Calculated properties

With r²SCAN, we obtain for Te in P3121 a density of 5.82 g/cm3, an energy relative to competing phases of 0 meV atom⁻¹ and a cohesive energy of 2.27 eV per atom. Experiment gives Te (P3121) a density of 6.25 g/cm³ (metallic, 293 K) and a cohesive energy of 46 kcal/mol (298 K).
With HSE06 with spin-orbit coupling where it matters, over all directions, we obtain for Zn5In2Te8 in I-4m2 (carriers: electrons) an electron effective mass of 0.18 m₀.
With r2SCAN+rVV10, we obtain for Ta2Pd3S8 in Pbam a formation energy from the elements of -0.83 eV per atom.
Calculations on Pd12ZnBi3 in P4/mmm with r²SCAN yield a density of 12.33 g/cm3, an energy relative to competing phases of 2 meV atom⁻¹, a cohesive energy of 3.86 eV per atom and a N(EF) of 0.25 per eV per atom.
With GGA-PBEsol, we obtain for NbNiB3 in Cmcm a mean atomic volume of 8.7 A^3/atom.
With r²SCAN, we obtain for the (11-23) surface of Y2Co17 in R-3m an E_surf of 2.16 J/m^2.
With r²SCAN, we obtain for marcasite-type RuAs2 in Pnnm a high-frequency dielectric constant ε∞ (r2SCAN) of 19.58.
Calculations on the (010) surface of BaDyCuTe3 in Cmcm with r2SCAN+rVV10 yield an E_surf of 0.61 J/m^2.
With HSE, we obtain for SrZn2P2 in P-3m1 a magnetization M of 0.00 μB per atom.
Calculations on the (01-15) surface of CaCu2Al in R-3m with r²SCAN yield an E_surf of 1.07 J/m^2.
With r²SCAN, we obtain for D022 NbNi3 a magnetization M of 0.00 μB per atom.
With r2SCAN+U, we obtain for a lithium interstitial defect in Ba2Fe6O11 in Pnnm a binding energy Eb of one inserted Li atom of 1.39 eV, a single-Li insertion potential of 1.39 V, a relaxation volume of one Li interstitial of 6.1 Å3 and a net cell magnetic moment change ΔM for one added Li atom of 1 Bohr magnetons.
Calculations on the (010) surface of PuNbO4 in C2/c with r²SCAN yield an electron affinity Eea calculated with a semilocal XC functional of 3.96 eV and an ionisation energy I at the semilocal level of 4.68 eV.
With r²SCAN, we obtain for RuPt8Ga7Sn8 in F-43m a maximum magnetic moment on an individual atom of 0.93 Bohr magnetons, a spontaneous magnetization of 0.02 T, a magnitude of the spin polarisation P at the Fermi energy of 17 % and an energy of the lowest non-ferromagnetic order relative to the ferromagnetic state of 11 meV per magnetic atom.
Calculations on D03 Fe3Ni with r²SCAN yield a magnetization M of 2.35 μB per atom.
Calculations on MnP-type PtSi with DFT-LDA yield a mean atomic volume of 14.7 A^3/atom. Experimentally, PtSi (Pnma) has a volume of 14.95 Å³/atom (diffraction).
With r²SCAN, we obtain for Th2Au2Sn in P4/mbm a density of 12.69 g/cm3, an energy relative to competing phases of 6 meV atom⁻¹, a cohesive energy of 5.11 eV per atom and a N(EF) of 0.76 per eV per atom.
Calculations on the (100) surface of ScAg2Cd in Fm-3m with r²SCAN yield an E_surf of 1.29 J/m^2.
Calculations on BiSbS3 in Pnma with HSE06+D3 yield a formation energy from the elements of -0.37 eV per atom.
Calculations on wurtzite CdTe in P63mc with HSE yield a theoretical direct band gap of 1.56 eV and a theoretical Eg (with SOC) of 1.25 eV. In the lab, CdTe (P63mc) shows a band gap of 1.47 eV (film, UV-Vis absorption).
With r²SCAN, we obtain for the (001) surface of Ba3Ti3O8 in P4/mmm a non-dissociative H2 adsorption energy with the r2SCAN functional of -0.14 eV.
With r²SCAN, we obtain for R-phase TiNi in P-3 a density of 6.64 g/cm3, an energy relative to competing phases of 34 meV atom⁻¹ and a N(EF) of 0.70 per eV per atom. As measured, TiNi (phase not stated) has a density of 6.45 g/cm³ (near-equiatomic alloy).
With r2SCAN+rVV10, we obtain for the (010) surface of YGaS3 in Cmcm a VBM depth below vacuum of 6.96 eV.
Calculations on the (100) surface of K2TeBr2Cl4 in P21/c with r2SCAN+rVV10 yield an E_surf of 0.19 J/m^2.